Computed values

formula  symmetry  system  experiment  theory  remark  result
Mg3CdZn2O6  Pm  -  -  DFT (PBE)  -  atomic volume 13.0 Å³ per atom
AgCuAu2Sn2  Cmcm  -  -  DFT (PBE)  -  unit cell dimension a 13.54 angstrom; lattice parameter b 5.936 angstrom; length of lattice vector c 5.946 angstrom; crystal density 11.15 g/cc; average nearest-neighbor distance ⟨dNN⟩ 2.758 angstrom; smallest first-neighbour distance of tin 2.774 angstrom
Mg8S3Se3Te2  P3m1  -  -  HSE06@PBE  -  calculated VBM–CBM gap 2.28 eV
NiAs2 (nickel diarsenide)  Fm-3m  +1.5% strain along [110], no Poisson relaxation  unstrained NiAs2 (β, rammelsbergite, marcasite type, Pnnm): band gap = 0.05 eV (ceramic, thermal gap, approximate, from data at 400-500 K, resistivity vs temperature)  DFT (PBE)  -  calculated VBM–CBM gap 0.00 eV
Al2O3 (aluminum oxide)  R3m  +0.8% [0001] uniaxial strain  unstrained Al2O3 (corundum, R-3c): highest zone-centre phonon = 751 cm⁻¹ (ceramic, Raman backscattering)  DFT (PBE)  without LO-TO splitting  maximum zone-center phonon frequency (no LO-TO splitting) 829 1/cm
zircon-type ZrSiO4  -  -1.5% [110] uniaxial strain  unstrained ZrSiO4 (zircon, I41/amd): electronic permittivity = 3.84 (above 10^12 Hz), refractive index = 1.96  DFT (PBE)  -  wavenumber of the lowest-lying optical phonon at the Brillouin zone centre (negative if imaginary) 133.1 1/cm; one-third of the trace of the high-frequency dielectric tensor 4.164; orientationally averaged refractive index in the long-wavelength limit 2.041
wurtzite gallium(III) phosphide  -  (10-10) biaxial strain, ε = +1%  unstrained GaP (F-43m): highest zone-centre phonon = 364.2 cm⁻¹ (far-infrared ellipsometry)  DFT (PBEsol)  without LO-TO splitting  maximum zone-center phonon frequency (no LO-TO splitting) 357 1/cm
marcasite-type OsP2  Pnnm  +1.6% uniaxial strain along [010]  -  r2SCAN meta-GGA  without LO-TO splitting  maximum zone-center phonon frequency (no LO-TO splitting) 525 1/cm
Ta2CGe  R-3m  -  -  DFT (PBEsol)  -  ΔHf -0.44 eV per atom
PbSnSTe  R3m  -  -  DFT (PBE)  -  wavenumber of the lowest-lying optical phonon at the Brillouin zone centre (negative if imaginary) 28.73 1/cm
CdPbSSe  P3m1  -  -  DFT (PBE)  -  electron effective mass 0.23 m_0
ZrTi7N8  P2/m  +2.4% [001] uniaxial strain  -  DFT (PBEsol)  -  unit cell dimension a 5.186 angstrom; lattice parameter b 2.984 angstrom; length of lattice vector c 10.22 angstrom; crystal density 5.741 g/cc; average nearest-neighbor distance ⟨dNN⟩ 2.106 angstrom; smallest first-neighbour distance of nitrogen 2.073 angstrom